First-principles data

Cd₃STe₂ (Imm2, No. 44); AM05; average volume per atom 30.7 Å³ per atom
CaCu₂SiS₄ (I-42m, No. 121); r2SCAN meta-GGA; average volume per atom 19.6 Å³ per atom
ZrCu₂Zn (Fm-3m, No. 225); r2SCAN meta-GGA; average volume per atom 14.6 Å³ per atom [experimental value: volume = 14.75 Å³/atom (diffraction)]
Rb₂Li₂ThO₄ (C2/m, No. 12); MACE-MPA-0 (machine-learned potential); average volume per atom 16.7 Å³ per atom
Hf3CN (R3m); DFT-LDA; average volume per atom 13.8 Å³ per atom
InN (F-43m, No. 216), pressurized to 2.5 GPa; LAK; average volume per atom 16.0 Å³ per atom [experimental value: InN (P63mc) at ambient pressure: volume = 15.39 Å³/atom (diffraction)]
Y₃Si₂N₃O₄ (I-4m2, No. 119); HSE06 hybrid DFT; average volume per atom 10.4 Å³ per atom
Heusler ScPd₂Sn (Fm-3m, No. 225); rev-vdW-DF2; average volume per atom 17.9 Å³ per atom [experimental value: volume = 17.19 Å³/atom (diffraction)]
ZnIn2Se4 (P-42m), +2% biaxial strain in the (001) plane; PET-OMat-S (machine-learned potential); average volume per atom 28.8 Å³ per atom [experimental value: unstrained ZnIn2Se4 (I-4): volume = 26.60 Å³/atom (diffraction)]
Re₆AlGe (Pm-3, No. 200); HSE06 hybrid DFT; average volume per atom 14.5 Å³ per atom
Ba2AuBi (Fm-3m); PET-OMAD-S (machine-learned potential); average volume per atom 34.7 Å³ per atom
FeAl (Imma), +2% biaxial strain in the (001) plane; MS-PBEl (remark: doubtful: it relaxed to a cell whose proportions differ from the given one's by over 8%); average volume per atom 13.2 Å³ per atom [experimental value: unstrained FeAl (Pm-3m): volume = 12.32 Å³/atom (diffraction)]